Formula	Symmetry	Case	Method	Remark	Result	experiment
orthorhombic Ti₂ZnGa₃	Cmmm, #65	-1% uniaxial strain parallel to [100]	DFT-r2SCAN	-	d_max from Ti to its first coordination shell 2.914 Å; mean ε_trans 0.277 %	-
orthorhombic Mg₂PbSe₂Te	Cmc2₁, #36	-	PET-MAD-S 1.6 (machine-learned potential)	doubtful: it relaxed to a cell whose proportions differ from the given one's by over 8%	average volume per atom 31.5 Å3/atom	-
tetragonal Zr₄HfC₄	I4/m, #87	-	PET-OMAD-S (machine-learned potential)	without LO-TO splitting	highest Γ-point phonon frequency 621 cm-1	-
orthorhombic CO₂	Pnma, #62	P = 3 GPa	DD-RSH-CAM	-	calculated minimum direct band gap 12.27 eV	-
SiF4	C2/c	-1% biaxial strain in the (001) plane	r²SCAN+D3(BJ)	-	average volume per atom 13.4 Å3/atom	unstrained SiF4 (I-43m): volume 15.83 Å³/atom (diffraction)
tetragonal AlSc₄N₅	I4/m, #87	-	PET-MAD-S 1.6 (machine-learned potential)	-	minimum optical phonon frequency ω_min at the Γ point (imaginary modes negative) 76.57 cm-1	-
BaNb3O8	C2/m	-	PBEsol+DMFT	-	highest long-lived on-site d-electron moment in the paramagnetic (PM) phase 0.599 μ_B; maximum instantaneous local moment of a d shell 1.448 μ_B; quasiparticle mass renormalisation 1.746	-
monoclinic MnSb₄Se₇	C2/m, #12	FM configuration	DFT-PBEsol	-	maximum spin magnetic moment on a single atom 4.091 μ_B	-